Calculated properties

PtNi3B2 (space group Fmm2, No. 42) was studied in r2SCAN meta-GGA, where its volume equals 9.5 Å³/atom.
Sb2Te2Se (space group Cm) was studied in PET-OMat-S+D3(BJ) (machine-learned potential), where its volume equals 30.0 Å³/atom. In experiments on Sb2Te2Se (R-3m), the volume is 30.32 Å³/atom (302 K, diffraction).